DFT results

Within PBEsol, Al4CaMgO8 (F-43m) is found to have a lowest ω_opt(Γ) (< 0 if imaginary) of 236.9 cm-1, a ⟨ε∞⟩ of 3.252, a static refractive index n(0) averaged over directions of 1.803 and a birefringence Δn (ne − no) of 0.000. PtPdS2 (P-3m1) was studied in PBE, where its electronic density of states near the Fermi level (within about 0.2 eV) equals 0.426 states/eV per atom and its avg. Fermi velocity vF equals 3.912 10⁵ m/s. Pb2CGe (P-4m2) was studied in PBE+D3(BJ), where its volume equals 25.1 Å³/atom. PtHfS4 (P2/m) was studied in rev-vdW-DF2 (remark: doubtful), where its mh* (harmonic average over directions) equals 0.606 m0. Within GFN1-xTB (tight binding), alpha-GaN (+1% isotropic strain within the (0001) plane) is found to have a strain energy of 1.710 meV atom⁻¹ and an average in-plane stress (tensile positive) of 2.090 GPa. Within r2SCAN, CdHg4SeTe4 (R-3m) (remark: doubtful) is found to have an electronic density of states near the Fermi level (within about 0.2 eV) of 0.474 states/eV per atom. In experiments on MgAg (Pm-3m), the volume is 16.85 Å³/atom (diffraction). Within EAM (force field), MgAg (R-3m) (remark: doubtful: it relaxed to a cell whose proportions differ from the given one's by over 8%) is found to have a volume of 19.5 Å³/atom. Measurements on unstrained NbSrO3 (Pnma) find a volume of 13.07 Å³/atom (diffraction). Within PBE, cubic perovskite NbSrO3 (Pm-3m) (-1% [110] uniaxial strain) is found to have a volume of 13.4 Å³/atom. Within PBE, ScYSi2O7 (C2) (ε_biax = +1% in the (001) plane, all other strains zero) is found to have a strain energy of 2.243 meV atom⁻¹ and an average in-plane stress (tensile positive) of 3.222 GPa. Within HSE06@PBE, a 2D sheet of CdSeMoO6 is found to have a computed band gap Eg of 5.07 eV. NbAlSr2O6 (P4/mmm) (ε_biax = -3% in the (100) plane, all other strains zero) was studied in LDA (remark: doubtful), where its mh* (harmonic average over directions) equals 1.186 m0. As measured, TaLuO4 (P2/c) has a = 5.237, b = 5.424, c = 5.058 Å (M'-type fergusonite, P2/a, ceramic, P2/a setting, powder XRD, on the paper's own axes). As measured, TaLuO4 (phase not stated) has a density of 9.75 g/cm³. M'-TaLuO4 was studied in PBEsol, where its lattice parameter a equals 5.057 Å, its cell length b equals 5.386 Å, its length of lattice vector c equals 5.230 Å, its mass per unit volume equals 9.851 g/cm^3, its nearest-neighbor distance averaged over all atoms equals 1.971 Å and its conventional unit cell angle β equals 96.40 °.